Computed values

[DFT-PBEsol] cubic CeSn₃ [Pm-3m, cubic]: spin magnetic moment μ_S on the cerium atom = 0.42 μB
[PBE+U] rhombohedral Cr₂(SO₄)₃ [R-3, rhombohedral]: a-axis length = 8.254 Å, lattice constant c = 22.370 Å [measured: a = 8.132, c = 21.943 Å (hexagonal)]
[revPBE+D3] monoclinic Ni₃Sn₄ [C2/m, monoclinic] (remark: D3 may have made this false): shear modulus (isotropic average) = 56.3 GPa, isotropic Young's modulus = 145 GPa, isotropic Poisson ratio ν = 0.285, single-crystal elastic constant C11 = 202 GPa, single-crystal elastic constant C12 = 74.1 GPa, single-crystal elastic constant C13 = 67.3 GPa [measured: shear modulus = 50 GPa (293 K, from Young's modulus and Poisson's ratio measured in compression), Young's modulus = 136 GPa, Poisson's ratio = 0.33 (monoclinic)]
[r2SCAN+D3] orthorhombic SbSeI [Pnma, orthorhombic]: maximum Gamma-point phonon wavenumber with the LO-TO correction = 224 1/cm
[DFT-r2SCAN] 2H-MoSe₂ [P6₃/mmc, hexagonal]: binding energy per atom relative to free atoms = 4.31 eV/atom [measured: cohesive energy = 4.55 eV per atom (heats of formation)]
[vdW-DF2] orthorhombic Pb₃Bi₂S₆ [Cmcm, orthorhombic]: computed minimum direct band gap = 0.90 eV
[HSEsol] Tl2CdSnSe4 [I-42m]: a-axis length = 8.004 Å, lattice constant c = 6.836 Å [measured: a = 8.049, c = 6.857 Å (polycrystal, powder X-ray diffraction)]
[MS2] rhombohedral CsGeBr₃ [R3m, rhombohedral]: a-axis length = 7.890 Å, lattice constant c = 9.897 Å [measured: a = 7.905, c = 9.976 Å (powder X-ray diffraction)]
[DFT-HSE06] LiNO3 [R-3c]: computed minimum direct band gap = 5.67 eV
[AM05] LuRh₂ Laves phase: magnetic moment = 0.00 μB per atom
[DFT-HSE06] rock-salt BaS (remark: of the electrons alone, at long wavelengths): refr. index = 2.07, n_max − n_min = 0.000 [measured: refractive index = 2.075 (long-wavelength limit, n infinity)]
[r2SCAN+rVV10] calcite-type FeBO3 [R-3c] (remark: without LO-TO splitting): maximum zone-center phonon frequency (no LO-TO splitting) = 1219 1/cm